Measurements on TaNi2 (I4/mmm) find a volume of 13.23 Å³/atom (diffraction).
Task: estimate the SevenNet-l3i5 (machine-learned potential) result for cubic TaNi₂ [Fd3̄m].
Answer: volume 13 Å³/atom

Task: estimate the DFT-r2SCAN result for monoclinic Sc₈Pt₄Cu₂ZnCd [P2/m].
Answer: lattice constant a 8.072 Å, lattice constant b 4.670 Å, lattice constant c 8.083 Å, density 8.344 g/cm³, mean distance to the nearest neighbour 2.806 Å and β of the conventional cell 109.3 °

Task: estimate the DFT-PBEsol result for rhombohedral In₃BSb₄ [R3̄m] (under 6 GPa pressure).
Answer: calculated band gap 0.0 eV

Q: What does DFT-PBEsol give for monoclinic InBAs₂ [Cm]?
A: The density of states within about 0.4 eV of the Fermi level is 0.122 states/eV per atom.

Task: estimate the DFT-r2SCAN result for CrNb2CN2 [I4/mmm].
Answer: density of states within about 0.2 eV of the Fermi level 0.386 states/eV per atom, spin polarisation near the Fermi level 22.19 % and largest spin moment on one atom 2.607 μB

Q: What does DFT-PBEsol give for monoclinic RbGaP [C2/m]?
A: The bulk modulus is 30 GPa.

Q: What does DFT-PBEsol give for orthorhombic Rh₃AgCu₂Al₂ [Pmmm]?
A: The density of states within about 0.2 eV of the Fermi level is 0.363 states/eV per atom.

Q: What does PET-MAD-S 1.6 (machine-learned potential) give for trigonal LuCuMgAs₂ [P3m1]?
A: The bulk modulus is 66 GPa.